Computed values

formula; symmetry; system; theory; volume [Å³ per atom]; measured
zinc-blende ZnS; F-43m, #216; -; PBEsol+D3; 18.7; volume 20.51 Å³/atom (diffraction)
CrNi2Ag; P4/mmm, #123; at 10 GPa; r²SCAN; 11.7; -
Al2PSb; R3m; at 4 GPa; r²SCAN; 23.5; -
Mg2S3O; P2_1, #4; -; GGA-PBEsol; 16.1; -
CaSn2; P-3m1, #164; +3% uniaxial strain along [11-20]; GGA-PBEsol; 29.5; -
ScZn2SbO6; R3, #146; +1.2% uniaxial strain along [0001]; r²SCAN; 11.2; -
Zr3Ta6B2C; C2/m, #12; -; r²SCAN; 16.8; -
GdNi2B2C; I4/mmm; -; r²SCAN; 10.9; -
NaAgCdSnS4; I-4, #82; -; r²SCAN; 25.6; -
Ni2Te; P6_3/mmc, #194; -; MACE-MPA-0 (machine-learned potential); 15.5; -
La2YTi; Pmmm, #47; -; AM05; 28.6; -
PtCuAgZn; P4mm, #99; -; vdW-DF3-opt2; 14.3; -
Y2Lu2O; P4/mmm, #123; -; BEEF-vdW; 23.6; -
In4Sn2TeS; I-4; -; HSE06; 33.6; -
EuGe2-type BaSi2; -; at 1 GPa; TM; 24.0; BaSi2 (P-3m1) at ambient pressure: volume 25.20 Å³/atom (diffraction)
Ag2CuSbTe4; I-42m, #121; +1% uniaxial strain along [100]; HSE06; 31.7; -